Compound	Space group	Case	Method	Remark	Result	measured
NiCoRuSi6	P3m1, No. 156	-2% axial strain in the [1-100] direction	SevenNet-l3i5 (machine-learned potential)	-	elastic strain energy 0.818 meV per atom; tension-positive uniaxial stress -1.015 GPa	-
Sn2ZrBa3O9	Pmm2, No. 25	in the Ba3ZrTi2O9 lattice	DFT (PBEsol)	doubtful	hole effective mass mh* harmonically averaged over directions 1.134 m0	-
antifluorite Li2Te	Fm-3m	-	DFT (PBE)	-	V/N 23.1 Å3/atom	volume 22.93 Å³/atom (diffraction)
HfRu3AlN3	P-6m2	on the lattice of HfTi3AlN3	r2SCAN meta-GGA	-	mean nearest-neighbour distance 2.170 angstrom; average distance from the Ru site to its first coordination shell 2.162 angstrom	-
Zn5SnS3Se3	P3m1, No. 156	-	DFT (PBE)	-	density 4.537 g/cc; mean nearest-neighbour distance 2.441 angstrom; lattice parameter a 3.986 angstrom; unit-cell edge length c 20.71 angstrom; ⟨dNN⟩ (Sn site, 4-fold coordination) 2.808 angstrom	-
perovskite MnRbF3	-	-	MS2	-	largest local spin magnetic moment μ_spin 4.445 μ_B	-
BiCuK2I6	Fm-3m, No. 225	-	HSE06 hybrid DFT	-	computed Eg^dir 2.009 eV	-
PbBaO2S	P4/mmm, No. 123	4.5 GPa	PW91	-	computed energy band gap 0.00 eV	-
TiW3Se5Te3	P3m1, No. 156	-	rev-vdW-DF2	-	computed energy band gap 0.00 eV	-
HfTe2	P-3m1, No. 164	-	PBE+D3(BJ)	-	V/N 28.7 Å3/atom	-
Bi2PrO4Br	P4/mmm, No. 123	-	r2SCAN meta-GGA	-	magnetic moment 0.24 μB/atom	-
Al8Au4Y	I4/mmm, No. 139	in the YCu4Al8 lattice	DFT (PBEsol)	-	computed energy band gap 0.00 eV	-
Ta2SrBa3O9	P-3m1, No. 164	-1.5% isotropic strain within the (0001) plane	DFT-LDA	-	V/N 14.9 Å3/atom	unstrained Ta2SrBa3O9 (P63/mmc): volume 16.34 Å³/atom (diffraction)
RuLaCa2O6	R-3, No. 148	-	AM05	doubtful: the gap is so narrow that the bands may be inverted	effective mass of electrons 0.80 m0	-
AlIn3P2As2	Cm, No. 8	-2% isotropic strain within the (001) plane	PET-OMat-S (machine-learned potential)	-	elastic strain energy 6.798 meV per atom; average of the two in-plane principal stresses (tension taken as positive) -2.094 GPa	-
Zr2PbBaO6	Pmm2, No. 25	+1.5% isotropic strain within the (001) plane	rSCAN	-	computed energy band gap 3.81 eV	-
ordered SnS0.5Se1.5	P-3m1, No. 164	ε = +2% along [1-100], all other strain components zero	PBE+D3(BJ)	-	effective mass of electrons 0.30 m0	-
InGaPSb	Pmm2	-1.6% biaxial strain in the (010) plane	PET-MAD-S 1.6 (machine-learned potential)	-	wavenumber of the lowest-lying optical phonon at the Brillouin zone centre (negative if imaginary) 61.06 1/cm	-
ordered Sn0.4Si0.6	Imm2, No. 44	under +2.25% shear between [100] and [001]	DFT (PBE)	-	DOS within ~0.2 eV of EF 0.075 states/eV per atom; elastic strain energy 1.862 meV per atom; shear component of the stress tensor 1.003 GPa	-
LuLaO3	C2/m, No. 12	-	DFT (PBE)	-	formation energy from the elements -3.49 eV per atom	-
ordered GaP0.5Sb0.5	P3m1, No. 156	-	r2SCAN meta-GGA	without LO-TO splitting	highest optical phonon frequency at Γ 347 1/cm	-
Mg3SSeTe	P3m1	-	SevenNet-0 (machine-learned potential)	-	wavenumber of the lowest-lying optical phonon at the Brillouin zone centre (negative if imaginary) 49.08 1/cm	-
SnGeSi4N8	R3m	-	PET-MAD-S 1.6 (machine-learned potential)	-	formation energy from the elements -0.64 eV per atom	-
YCuOS	Pmm2	+2.4% biaxial strain in the (001) plane	DFT (PBEsol)	-	elastic strain energy 11.03 meV per atom	-
MnNbSi	P-62m, No. 189	-3% isotropic strain within the (0001) plane	DFT (PBEsol)	-	magnetic moment 0.29 μB/atom	-
Sr2HfPbO6	Fm-3m	-	DFT (PBEsol)	-	computed Eg^dir 2.608 eV	-
Tl2Ba	P6_3/mmc, No. 194	+1.5% equibiaxial strain in (0001), other strain components zero	DFT-LDA	doubtful	DOS within ~0.2 eV of EF 0.172 states/eV per atom	-
BaNaF3	Pm-3m, No. 221	-	GW (G0W0@PBE)	-	computed Eg^dir 9.427 eV	-
AlInYN3	Imm2, No. 44	-	DFT (PBE)	-	V/N 12.2 Å3/atom	-
Zr2LaNaO6	Pmma, No. 51	ordered, space group Pmma, 33% unlike pairs	DFT-LDA	doubtful: it includes the strain energy of another functional's geometry	configurational energy (Imm2 ordering taken as zero) -27.75 meV per atom	-
PtIrTaW	Pmm2, No. 25	12 GPa	r2SCAN meta-GGA	-	lattice parameter a 2.758 angstrom; lattice parameter b 4.495 angstrom; unit-cell edge length c 4.847 angstrom; density 20.78 g/cc; mean nearest-neighbour distance 2.731 angstrom; distance from tantalum to the closest atom in its first coordination shell 2.734 angstrom	-
PtTi3Si4	Pm, No. 6	-1.5% isotropic strain within the (001) plane	DFT (PBEsol)	-	V/N 14.4 Å3/atom	-